r2SCAN meta-GGA run on PbMg7S6Se2 (space group P3m1) finished: crystallographic density Dx = 3.047 g/cm3, avg. NN distance rNN = 2.493 Å, cell parameter a = 4.078 Å, length of lattice vector c = 27.53 Å, mean Pb-site bond distance (CN = 4) = 2.831 Å
r2SCAN meta-GGA run on InAl5P3Sb3 (space group P3m1), +0.8% isotropic strain within the (0001) plane finished: elastic strain energy = 1.357 meV per atom, average in-plane stress (tensile positive) = 1.076 GPa
OFR2 run on Nb4GaC3 (space group P63/mmc), +1.6% biaxial strain in the (0001) plane finished: density of states within about 0.4 eV of the Fermi energy = 0.322 states/eV per atom
HISS run on Ag3Mn3VS8 (space group R-3m), -0.75% biaxial strain in the (0001) plane finished: calculated band-gap energy = 0.0 eV
DFT (PBEsol) run on Rb2LiAuH6 (space group I4/mmm) finished: elastic stiffness c13 = 10.17 GPa, elastic stiffness c33 = 25.10 GPa, elastic stiffness c44 = 13.48 GPa, Hill-averaged Poisson ratio = 0.201, speed of sound (longitudinal, polycrystalline) = 2.768 km s⁻¹, polycrystalline transverse sound velocity = 1.693 km s⁻¹
PET-OMAD-S (machine-learned potential) run on PdLi4 (space group Immm) finished: ΔEf = -0.2 eV atom⁻¹
HISS run on CoRu5Sn6 (space group C2/m) finished: calculated band-gap energy = 0.0 eV
r2SCAN+rVV10 run on La2CoAuC (space group P4/mmm) finished: average volume per atom = 21 Å³/atom
sX-LDA run on Ti4AgAl5 (space group P4/mmm) finished: calculated band-gap energy = 0.0 eV
r2SCAN meta-GGA run on W3GaC2 (space group P63/mmc) finished: ΔEf = 0.2 eV atom⁻¹
PET-OMat-S (machine-learned potential) run on HfZrW2Si4 (space group Pmmm) finished: softest optical mode frequency at q = 0 (negative if unstable) = -144.8 1/cm
BEEF-vdW run on CoCu2 (space group P21/m) (remark: not the ground state) finished: magnetic moment = 0.0 μ_B/atom
r2SCAN-L run on cubic antiperovskite Ca3GeO (space group Pm-3m), at 3 GPa finished: E_onset (α = 10 μm⁻¹) = 1.042 eV, optical reflectance for 589 nm light = 34.69 %, 589 nm refractive index = 3.271, extinction coefficient at 589 nm = 1.339, 193 nm refractive index = 1.131, extinction coefficient at 193 nm = 1.406
DFT (PBEsol) run on Na2TiF6 (space group P-31m), at the lattice parameters of Na2ZrF6 finished: avg. NN distance rNN = 2.001 Å, mean Ti-site bond distance (CN = 6) = 1.890 Å
PET-OMat-S (machine-learned potential) run on LaMnIn5 (space group P4/mmm) finished: ΔEf = -0.2 eV atom⁻¹
rVV10 run on In2Te2ClBr (space group Cm) finished: softest optical mode frequency at q = 0 (negative if unstable) = 21.91 1/cm
MN12-SX run on Sc3Ga3WO12 (space group R3) finished: calculated band-gap energy = 5.2 eV
DFT (PBEsol) run on YFeB (space group P4/nmm), +1% isotropic strain within the (001) plane (remark: doubtful) finished: magnetic moment = 0.2 μ_B/atom
SevenNet-0 (machine-learned potential) run on Ag7In3 (space group C2/m) finished: average volume per atom = 19 Å³/atom
RPA@r2SCAN run on B5AlN4P2 (space group R3) finished: ΔEf = -0.6 eV atom⁻¹
HSE06+D3(BJ) run on P (space group P42/mnm) finished: calculated band-gap energy = 0.0 eV; vs expt.: P (orthorhombic layered black phosphorus, Cmce): band gap 0.3 eV (electrical measurements)
r2SCAN meta-GGA run on TiSiGe (space group P2/c), -1.5% isotropic strain within the (010) plane finished: calculated band-gap energy = 0.0 eV
r2SCAN meta-GGA run on GaAl3P3Bi (space group R3m) finished: ΔEf = -0.4 eV atom⁻¹
r2SCAN meta-GGA run on KAg2PSe4 (space group I222), on the lattice of KAu2PSe4 (remark: doubtful) finished: electron effective mass m* = 0.97 m0